As measured, CsI (Pm-3m) has a highest zone-centre phonon of 63.7 cm⁻¹ (give or take 1.7). We ran MS2 on B2 CsI (remark: without LO-TO splitting) and found that its highest phonon wavenumber at q = 0 (without LO–TO splitting) is 55 cm^-1.